How well do first-principles methods describe CsCl-type TiCo?

Bulk modulus: calculated: r²SCAN 160.6 GPa; r2SCANh 156 GPa; optB86b-vdW 171 GPa; r2SCAN+D4 164 GPa; B3LYP 144 GPa; PBE0 150 GPa; r2SCAN, Reuss's bound at 300 K 156 GPa; GGA-PBEsol 179.6 GPa; revPBE+D3 183 GPa; revPBE 157 GPa; LDA 212 GPa; HSE 146 GPa; MS2 168 GPa; GGA-PBE 164.3 GPa | lab: 154 GPa
C12: calculated: PBE0 83.1 GPa; GGA-PBE 119.8 GPa; LDA 200 GPa; SevenNet-0 (machine-learned potential) 160.1 GPa; MS2 108 GPa; HSEsol 97.9 GPa; r2SCAN+D4 105 GPa; r²SCAN 102 GPa; EAM (force field) 127.3 GPa; revPBE+D3 136 GPa; GGA-PBEsol 148.2 GPa; revPBE 112 GPa; HSE 83.9 GPa; r2SCAN+rVV10 105.4 GPa | lab: 129 GPa (rectangular parallelepiped resonance)